First-principles data

compound; symmetry; system; method; remark; result; experiment
CSn9; I-4, #82; -; DFT-r2SCAN; -; V/N 30.3 Å³ per atom; -
BeNi; Pm-3m, #221; -; AM05; without LO-TO splitting; highest-frequency Γ mode without LO–TO splitting 510 cm⁻¹; -
TiN; -; -1.5% (001) biaxial strain; PET-OMat-S (machine-learned potential); without LO-TO splitting; highest-frequency Γ mode without LO–TO splitting 531 cm⁻¹; -
ZnO; F-43m, #216; -; revPBE; -; E − EWZ 7.35 meV/atom; -
CuInBr4; P2/m, #10; -; r2SCAN+D4; -; CBM effective mass 0.46 m0; -
ScHf2Nb; Pmm2, #25; -3% (001) biaxial strain; SevenNet-0 (machine-learned potential); doubtful: it relaxed to a cell whose proportions differ from the given one's by over 8%; "E_strained − E_unstrained 6.797 meV/atom; mean in-plane stress σ∥ (positive = tensile) -1.466 GPa"; -
LiNbO3-type LiTaO3; -; -; LAK; -; V/N 10.7 Å³ per atom; volume = 10.57 Å³/atom (293 K, diffraction)
MoSiC2; P3m1; +0.8% biaxial strain in the (0001) plane; DFT-PBE; -; V/N 11.9 Å³ per atom; -